ordered Ga0.6Al0.4P0.2As0.8 (space group Cm) was studied in GGA-PBE, where its atomic volume equals 23.1 Å³/atom.
Within SevenNet-0 (machine-learned potential), Pb3Sn3S3Te2Se (space group Cm) is found to have an atomic volume of 29.3 Å³/atom.
Within GGA-PBE, GdSc4In3O12 (space group P3m1) is found to have an atomic volume of 12.3 Å³/atom.
rammelsbergite (NiAs2) (space group Pnnm) was studied in GGA-PBEsol, where its atomic volume equals 16.1 Å³/atom. Experiment gives it a volume of 16.29 Å³/atom (diffraction).
IrPd3 intermetallic (space group Pm-3m) was studied in PET-OMat-S (machine-learned potential), where its atomic volume equals 15.0 Å³/atom.
In2GaPAs2 (space group I-4m2) was studied in GGA-PBE, where its atomic volume equals 26.6 Å³/atom.
ordered W0.5Mo0.5 (space group Amm2) was studied in GGA-PBE, where its atomic volume equals 16.0 Å³/atom.
ScInN2 (space group P4/mmm) was studied in SevenNet-0 (machine-learned potential), where its atomic volume equals 12.3 Å³/atom.
Within r²SCAN, rutile RuO2 is found to have an atomic volume of 10.4 Å³/atom. In experiments on it, the volume is 10.45 Å³/atom (diffraction).
Within r²SCAN, the lanthanum yttrium oxide LaYO3 (space group P-3m1) is found to have an atomic volume of 15.0 Å³/atom.
Within r²SCAN, the niobium tantalum vanadium selenide NbTa2VSe8 (space group P-1) (remark: not the ground state) is found to have an atomic volume of 22.2 Å³/atom.
zinc-blende GaAs (space group F-43m) was studied in MACE-MPA-0 (machine-learned potential), where its atomic volume equals 23.6 Å³/atom. Measurements on it find a volume of 22.59 Å³/atom (diffraction).
Ti4Ni4Ge2PtSi (space group Pm) was studied in GGA-PBE, where its atomic volume equals 14.1 Å³/atom.
InGa2AlP3N (space group Pm) was studied in GGA-PBEsol, where its atomic volume equals 18.7 Å³/atom.
Within GGA-PBEsol, the tantalum phosphide TaP2 (space group C2/m) is found to have an atomic volume of 15.6 Å³/atom.
Within LDA, α-GaF3 is found to have an atomic volume of 10.9 Å³/atom. Experimentally, it has a volume of 11.77 Å³/atom (293 K, diffraction).